Computed values

- Ru (Fm-3m): r2SCAN meta-GGA bulk elastic modulus 335 GPa [experiment: Ru (P63/mmc): bulk modulus = 321 GPa]
- SmYO₂Br₂ (Imma, orthorhombic), biaxial ε_∥ = -1%, (001) plane: r2SCAN+SOC largest local magnetic moment (spin contribution) 4.813 μ_B, magnitude of the largest atomic orbital magnetic moment 0.405 μ_B
- NiC2N2Se2 (C2/m): r2SCAN+rVV10 average Se nearest-neighbor distance 1.797 Å
- Ra₂LaMoO₆ (Fm3̄m, cubic), biaxial ε_∥ = -1.5%, (001) plane: HSE06 hybrid DFT electronic DOS in a window of about ±0.2 eV centered on the Fermi energy 0.319 states/eV per atom, E_strain 6.822 meV per atom, mean in-plane normal stress in the tension-positive convention -4.672 GPa